DFT results

At the DFT (r2SCAN) level, intermetallic VCuGa2 (P4/mmm, tetragonal) shows a ΔE_f of -0.2 eV/atom.

At the PET-OMat-S (machine-learned potential) level, CaZnVO4 (calcium zinc vanadium oxide) (Imma, orthorhombic) shows a volume per atom of 13 Å3/atom.

Measurements on SiP (Cmc21) find a band gap of 1.71 eV. According to r2SCAN+D3(BJ), SiP (R3m) has a computed band gap E_g of 0.5 eV.

At the DD-r2SCANH level, Al2SeS (Pmn2_1, orthorhombic) shows a computed band gap E_g of 2.9 eV.